First-principles data

r²SCAN run on RhRu3 (P-6m2) finished: B0 = 322 GPa
r²SCAN run on GaScCu2O4 (P-3m1) finished: effective mass of electrons = 0.49 m0
PBE run on NbW3S7Se (P3m1), (0001) biaxial strain, ε = +2% (remark: doubtful) finished: electronic DOS in a window of about ±0.4 eV centered on the Fermi energy = 0.194 states/eV per atom
PBE+D3(BJ) run on zincblende ZnS finished: volume per atom = 19.4 Å^3/atom [experiment: volume = 19.78 Å³/atom (diffraction)]
PBEsol run on AgGaTi2O6 (P4/mmm) finished: a-axis length = 3.845 Å, lattice constant c = 7.511 Å, mass density = 5.522 g/cc, average nearest-neighbour interatomic distance = 2.038 Å
MEAM (force field) run on CoPd (R-3m), -1% uniaxial strain along [0001] finished: E(ε) − E(0) = 1.299 meV atom⁻¹, uniaxial stress (tension positive) = -3.156 GPa
PBE0@PBE run on pyrite-type SnO2 (Pa-3), +1% biaxial strain in the (111) plane finished: calculated minimum direct band gap = 2.402 eV [experiment: SnO2 (P42/mnm): band gap = 3.5 eV (n-type electrode)]
PBEsol run on GaScYN3 (Cm) finished: mean bond length between the Ga site and its 6 nearest neighbours = 2.251 Å
MACE-MPA-0 (machine-learned potential) run on Pt2NiCd (C2/m), +1% biaxial strain in the (010) plane, other dimensions held finished: E(ε) − E(0) = 3.596 meV atom⁻¹, avg. in-plane stress (+ = tension) = 3.622 GPa
r²SCAN run on Ge5STe4 (Cm), +1.2% biaxial strain in the (001) plane finished: d_max from Te to its first coordination shell = 3.403 Å, strain perpendicular to the (001) plane = -0.971 %
PET-OMAD-S (machine-learned potential) run on ScLaSb (I4/mmm) finished: ΔEf = -0.88 eV/atom
PBE+D3(BJ) run on Ca6Sb3Br2Cl (P31m) (remark: doubtful) finished: directional harmonic mean hole mass ⟨1/mh*⟩⁻¹ = 0.792 m0
r²SCAN run on NiC3Sb4 (I-42m), under an applied pressure of 4 GPa finished: electronic DOS in a window of about ±0.2 eV centered on the Fermi energy = 0.094 states/eV per atom
PBEsol run on In2GaAlN4 (P-4m2) finished: softest optical mode frequency at q = 0 (negative if unstable) = 96.25 cm-1
PBE run on Pb2ZrHfO6 (Fm-3m), on the lattice of Pb2ZrTiO6 finished: calculated minimum direct band gap = 2.412 eV
PBE run on Sn3P4 (I-43d), under an applied pressure of 20 GPa finished: electronic DOS in a window of about ±0.4 eV centered on the Fermi energy = 0.517 states/eV per atom